Simulation summary

Mn5O8 (space group C2/m) by r²SCAN+U → shear modulus G 60 GPa, elastic modulus 161 GPa
Cs2Mg2PtTiSb2O12 (space group P2) by r²SCAN → shear modulus G 32 GPa, elastic modulus 84 GPa
tetragonal ThAl$_{4}$C$_{4}$ (space group #79) by r²SCAN → shear modulus G 112 GPa, elastic modulus 271 GPa
tetragonal Co$_{2}$NbAl (space group #139) by r²SCAN → shear modulus G 106 GPa, elastic modulus 269 GPa
CaMgB4C4 (space group P4/nbm) by r²SCAN+rVV10 → shear modulus G 79 GPa, elastic modulus 201 GPa
Cr4Sb2O9 (space group C2/c) by r²SCAN+U → shear modulus G 73 GPa, elastic modulus 183 GPa
rhombohedral YBi$_{4}$Te$_{2}$ (space group #166) by r²SCAN+D4 → shear modulus G 9 GPa, elastic modulus 24 GPa
monoclinic Gd$_{6}$Al$_{9}$SiO$_{23}$N (space group #5) by r²SCAN → shear modulus G 109 GPa, elastic modulus 274 GPa
monoclinic Sr$_{3}$Hg$_{9}$TeS$_{11}$ (space group #5) by r²SCAN+rVV10 → shear modulus G 16 GPa, elastic modulus 42 GPa
monoclinic Cd$_{5}$Al$_{4}$S$_{11}$ (space group #5) by r²SCAN+rVV10 → shear modulus G 19 GPa, elastic modulus 51 GPa
triclinic Hg$_{2}$HfBr$_{6}$ (space group #2) by r²SCAN+rVV10 → shear modulus G 9 GPa, elastic modulus 22 GPa
triclinic PbHf$_{6}$O$_{13}$ (space group #2) by r²SCAN → shear modulus G 75 GPa, elastic modulus 195 GPa
ZrTiO4 (space group C2/c) by r²SCAN → shear modulus G 94 GPa, elastic modulus 247 GPa [observed: ZrTiO4 (alloy, Pbcn): Young's modulus 161 GPa (impulse excitation on ceramics of several porosities)]
hexagonal Y$_{2}$Ni$_{17}$ (space group #194) by r²SCAN → shear modulus G 85 GPa, elastic modulus 219 GPa
triclinic Mo$_{3}$(P$_{2}$O$_{7}$)$_{2}$ (space group #2) by r²SCAN → shear modulus G 39 GPa, elastic modulus 103 GPa
MgNiW4N8 (space group P2/m) by r²SCAN → shear modulus G 122 GPa, elastic modulus 306 GPa